Simulation summary

Compound	Symmetry	System	Theory	Remark	Result	expt.
niobium carbide (Nb₂C)	P-3m1, no. 164	(11-20) surface plane, film thickness 6.2 Å	r2SCAN	-	vacuum work function 3.27 eV	-
S₄TeZr	P2/m, no. 10	freestanding sheet, thickness 1 layer	HSE06+BSE	-	binding energy of the lowest Q = 0 exciton 0.479 eV; lowest dipole-allowed exciton energy 1.367 eV	-
intermetallic Ni₃Au₂CuSn₆ (10-10) surface	P-31m, no. 162	film thickness 18.3 Å	r2SCAN	-	vacuum work function 4.61 eV	-
calcium lanthanum iron oxide (CaLaFe₂O₆)	Pmn2₁, no. 31	Sc_La, 1 in every 4 substituted	r²SCAN+rVV10	doubtful: it includes the strain energy of another functional's geometry	energy of substitution 1.30 eV	-
AlAsGaSb (100) surface	Pmm2, no. 25	film thickness 14.6 Å	PBEsol	-	surface energy 0.66 J/m²	-
As₂B₄PSb (11-20) surface	R3m, no. 160	film thickness 6.8 Å	HSE06	-	valence band maximum below the vacuum level 5.59 eV	-
TiO2-II	Pbcn	-	HSE06	-	theoretical E_gap 4.22 eV	TiO2 (Pbcn): band gap = 3.18 eV (powder, nanostructure, valence-loss EELS and UV-VIS diffuse reflectance)
intermetallic Ni₄AgAl₅	P4/mmm, no. 123	-	r2SCAN	-	cell volume per atom 12.6 Å³/atom	-
intermetallic V₂FePt₆	P-62m, no. 189	-	r2SCAN	not the ground state	length of lattice vector a 7.420 Å; lattice parameter c 2.727 Å; mass per unit volume 16.97 g/cm^3; ⟨d_NN⟩ 2.628 Å; minimum interatomic distance 2.590 Å	-
indium gallium phosphide (In₅Ga₂P₇)	R3m, no. 160	Ru_Ga (site 2 of 2), 1 in every 6 substituted	r2SCAN	-	M_tot per cell 1 Bohr magnetons; maximum atom-resolved spin moment 0.482 Bohr magnetons	-
AgAuCs₁₀O₄Te₂	I4/mmm, no. 139	-	rMS-RPBEl	doubtful: it includes the strain energy of another functional's geometry	formation enthalpy -0.92 eV per atom	-
Cu₂GeO₃ (010) surface	Cc, no. 9	film thickness 15.9 Å	PBEsol	-	E_vac − E_CBM 5.71 eV	-
Y4GaTeSe2	P2/m	Sn substituting for Ga, 1 in 4	LDA	doubtful: it includes the strain energy of another functional's geometry	energy of substitution -0.24 eV	-
InNTi₂ MAX phase	-	Ru_Ti, 1 in every 16 substituted	HSE06	-	D(E) averaged from about 0.4 eV below to about 0.4 eV above E_F 0.380 states/eV per atom	-
Ga8Te3Se5	Pm	neutral Se-on-Te antisite (site 2 of 3), 32-atom cell, from the pure elements	MACE-MPA-0+D3(BJ) (machine-learned potential)	-	energy of formation -0.68 eV	-
P₃Pu₄Sb	Pm-3m, no. 221	-	PET-OMat-S (machine-learned potential)	-	cell volume per atom 24.8 Å³/atom	-
intermetallic Sc₂Zn₂Sn (100) surface	P4/mbm, no. 127	film thickness 13.6 Å	r²SCAN+SOC	-	vacuum work function 3.54 eV	-
intermetallic Y₂Pt₅Cu₅	Pmmm, no. 47	Hᵢ⁰, relative to the pure elements, supercell of 24 atoms	SevenNet-0 (machine-learned potential)	-	energy of formation -0.13 eV	-
intermetallic NbMoAl₆ (010) surface	C2/m, no. 12	film thickness 7.7 Å	HSE06	-	vacuum work function 4.44 eV	-
Pb₃S₂Se₂Sn	Pmm2, no. 25	Va_Pb⁰ (site 2 of 3), relative to the pure elements, supercell of 32 atoms	HSE06	doubtful: it includes the strain energy of another functional's geometry	energy of formation 2.44 eV	-
intermetallic Nb₈Ir	I4/mmm, no. 139	-	PBEsol	-	formation enthalpy -0.19 eV per atom	-
ferroelectric LiNbO₃	-	K_Nb, 12.5% K doping	r2SCAN	-	M_tot per cell 4 Bohr magnetons; maximum atom-resolved spin moment 0.821 Bohr magnetons	-
niobium sulfide (NbS)	P3m1, no. 156	Zn_Nb, 1 in every 18 substituted	r2SCAN	-	D(E) averaged from about 0.4 eV below to about 0.4 eV above E_F 0.580 states/eV per atom	-
Ag₄S₃Se₂Te	C2/m, no. 12	-	PBEsol	-	D(E) averaged from about 0.4 eV below to about 0.4 eV above E_F 0.459 states/eV per atom	-